DFT results

* tetragonal Sc2InN3 (I4/mmm), uniaxially strained by +1.5% along [110]: HSEsol calculated minimum direct energy gap 1.584 eV
* tetragonal ScSi2NbO8 (I-4m2): HSE06 calculated minimum direct energy gap 4.638 eV
* tetragonal Ga4AlSb5 (I-4): WC calculated minimum direct energy gap 0.298 eV [expt.: Al0.2Ga0.8Sb (alloy, F-43m): band gap 0.94 eV (300 K, cast ingot, p-type 8.6e17 to 2.8e18 cm-3, optical)]
* anatase-type zirconia (I41/amd), -1% biaxial strain parallel to (110): HSE06 calculated minimum direct energy gap 5.750 eV [expt.: unstrained ZrO2 (monoclinic, P21/c): smallest direct gap 5.3 eV (electron energy loss spectroscopy)]
* monoclinic zinc metaphosphate (C2/c): PBE0@PBE calculated minimum direct energy gap 7.443 eV
* trigonal B2NP (P3m1): HSE06 calculated minimum direct energy gap 1.810 eV
* trigonal Cd3Mg5S8 (P3m1): HSE06@PBE calculated minimum direct energy gap 2.768 eV
* Na2CrO4 (Cmcm): LDA calculated minimum direct energy gap 2.813 eV
* CuAu-ordered InGaP2 (P-4m2): PBE+D3 calculated minimum direct energy gap 0.867 eV [expt.: Ga0.5In0.5P (alloy, F-43m): band gap 1.9 eV (298 K, direct, random alloy (disordered Ga/In))]
* cubic GeSiO4 (F-43m): HSE06@PBE calculated minimum direct energy gap 6.203 eV
* tetragonal Y3Si6N11 (P4bm), +1.5% biaxial strain parallel to (001): HSE06@PBE calculated minimum direct energy gap 4.506 eV
* wurtzite silicon carbide, initially wurtzite: revTPSS calculated minimum direct energy gap 3.872 eV [expt.: SiC (3C, F-43m): smallest direct gap 6.0 eV (298 K)]
* monoclinic Hg3Bi2S2Cl8 (C2/m), -1% biaxial strain parallel to (001): LDA calculated minimum direct energy gap 2.843 eV [expt.: unstrained Hg3Bi2S2Cl8 (C2/m): band gap 3.26 eV (optical measurement)]
* rhombohedral Mg2TiGeO6 (R3): PBE0 calculated minimum direct energy gap 5.831 eV
* monoclinic zinc pyroarsenate (C2/m): HSE06 calculated minimum direct energy gap 3.979 eV
* monoclinic Ge2Bi2Te5 (Cm), +1% biaxial strain parallel to (010): optB88-vdW calculated minimum direct energy gap 0.318 eV
* tetragonal Sr3HfSn2O9 (P4/mmm): PBEsol calculated minimum direct energy gap 2.317 eV
* monoclinic WSi3O8 (C2), uniaxially strained by -2% along [001]: HSE06@PBE calculated minimum direct energy gap 2.834 eV
* tetragonal barium diselenide (I4/mmm): GW (G₀W₀@PBEsol) calculated minimum direct energy gap 2.296 eV
* rhombohedral InGaAl2O6 (R3), +1.6% axial strain along [0001] at fixed cross-section: HSE06@PBE calculated minimum direct energy gap 4.563 eV
* rhombohedral Mg2TiZrO6 (R3): PBEsol0 calculated minimum direct energy gap 6.329 eV
* WSe2, sheet: PBE calculated minimum direct energy gap 1.546 eV
* monoclinic CdBe3F8 (C2/m): GW (G₀W₀@PBEsol) calculated minimum direct energy gap 8.953 eV
* rhombohedral NaSbOSe (R3m): HSE06 calculated minimum direct energy gap 2.463 eV
* AlTaO4 (P2/c): HSE06@PBE calculated minimum direct energy gap 5.694 eV
* CdZnSSe (P3m1): r2SCAN+D3(BJ) calculated minimum direct energy gap 1.159 eV [expt.: Cd0.5Zn0.5S0.5Se0.5 (wurtzite, P63mc): band gap 2.45 eV (film, 300 K, optical transmission)]
* h-scandium nitride (P63/mmc): B3LYP calculated minimum direct energy gap 2.678 eV [expt.: ScN (rock-salt, Fm-3m): smallest direct gap 2.1 eV]
* monoclinic Ge3Sc2Se3Te3 (C2/m), at a pressure of 0.5 GPa: RPBE calculated minimum direct energy gap 0.598 eV
* monoclinic HfZr3Se8 (C2/m): PBE calculated minimum direct energy gap 0.316 eV
* YNbO4 (P-4m2), at 1.5 GPa: HSE06@PBE calculated minimum direct energy gap 4.252 eV [expt.: YNbO4 (monoclinic fergusonite, C2/c) at ambient pressure: band gap 4.56 eV (powder, 300 K, diffuse reflectance)]
* tetragonal BAlN2 (P-4m2), (001) in-plane biaxial strain of -1.5%, no out-of-plane cell relaxation: HSE06@PBE calculated minimum direct energy gap 4.533 eV
* SnCdO2 (P4mm), at 4 GPa: rev-vdW-DF2 calculated minimum direct energy gap 0.723 eV